Calculated properties

Calculations on Al5 Co1 Cu2 Ni2 (P4mm, tetragonal) with HSE06 hybrid DFT yield a mean atomic volume of 12.3 Å^3/atom. Calculations on Ti4CoNi3Si4 (Pm) with r2SCAN meta-GGA yield a cell length a of 6.129 Å, a b-axis lattice constant of 3.641 Å, a lattice parameter c of 6.951 Å, a density of 5.768 g cm⁻³, a mean nearest-neighbour distance of 2.378 Å and a β (conventional cell) of 90.29 degrees. With GGA-PBEsol, we obtain for Al3 Pd2 U1 (P6/mmm, hexagonal) (remark: not the ground state) a mean density of states in a window of roughly ±0.2 eV centred on EF of 1.429 states/eV per atom, a spin polarisation of the electronic states near the Fermi level of 70.57 % and a max. atomic spin moment ms of 1.969 Bohr magnetons. Experimentally, it has an ordered moment of 0.85 μB (hexagonal, for U). Calculations on Cu2 Mn1 Pt1 (P4/mmm, tetragonal) with GGA-PBEsol yield a mean density of states in a window of roughly ±0.2 eV centred on EF of 0.354 states/eV per atom, a mean magnitude of the group velocity on the Fermi surface of 5.301 10⁵ m/s, a spin polarisation of the electronic states near the Fermi level of -23.71 %, a Hill-averaged shear modulus GH of 74.14 GPa, a VRH-averaged elastic modulus E of 195.6 GPa and an elastic tensor component C11 of 248.4 GPa. With PET-OMat-S (machine-learned potential), we obtain for B1 TlCl ((110) biaxial strain, ε = +2%) a ΔE vs. the undeformed cell of 2.309 meV per atom and an average in-plane stress (σxx + σyy)/2 (tensile > 0) of 0.512 GPa. With r2SCAN meta-GGA, we obtain for Cu4 Sb5 U2 (I4/mmm, tetragonal) a magnetic moment of 0.43 Bohr magnetons per atom. With B1WC, we obtain for Hg1 N3 (P21/c, monoclinic) (at 2 gigapascals) a calculated VBM–CBM gap of 3.25 eV. Calculations on Cs3RhF6 (R-3) with PET-MAD-S 1.6 (machine-learned potential) yield a bulk modulus B of 35 GPa. With r2SCAN meta-GGA, we obtain for In1 Te1 (Pm-3m, cubic) (at 6 gigapascals) a mean atomic volume of 25.8 Å^3/atom. Measurements on In1 Te1 (Fm-3m) at ambient pressure find a volume of 29.22 Å³/atom (diffraction). With LAK, we obtain for Co (Pm-3n, cubic) a mean density of states in a window of roughly ±0.2 eV centred on EF of 0.949 states/eV per atom, a spin polarisation of the electronic states near the Fermi level of -74.40 % and a max. atomic spin moment ms of 1.978 Bohr magnetons. Measurements on Co (P63/mmc) find an ordered moment of 1.71 μB (powder, for Co). Calculations on Au1 H3 K1 (I4/mmm, tetragonal) with WC yield an E_f of -0.21 eV per atom. Calculations on Cd2BO3F (R-3c) with GGA-PBEsol yield a Hill-averaged shear modulus GH of 8.78 GPa, a VRH-averaged elastic modulus E of 25.23 GPa, an elastic tensor component C11 of 116.4 GPa, an elastic tensor component C12 of 68.28 GPa and an elastic tensor component C13 of 55.89 GPa. With GGA-PBEsol, we obtain for As3 B4 Ga1 P1 Sb1 (P1, triclinic) (at 3 gigapascals) a calculated minimum direct band gap of 1.587 eV. With r2SCAN-L, we obtain for CsPbSiO3F (P-6m2) a mean atomic volume of 20.1 Å^3/atom. Calculations on Co3 Fe3 Ni1 (I4mm, tetragonal) ((110) in-plane biaxial strain of +2.4%, no out-of-plane cell relaxation) with EAM (force field) yield a ΔE vs. the undeformed cell of 11.52 meV per atom and an average in-plane stress (σxx + σyy)/2 (tensile > 0) of 6.385 GPa. With r2SCAN meta-GGA, we obtain for Ca1 Co1 P2 Rh1 (I-4m2, tetragonal) (at 12 gigapascals) a mean density of states in a window of roughly ±0.2 eV centred on EF of 0.427 states/eV per atom, a spin polarisation of the electronic states near the Fermi level of 22.37 % and a max. atomic spin moment ms of 0.873 Bohr magnetons.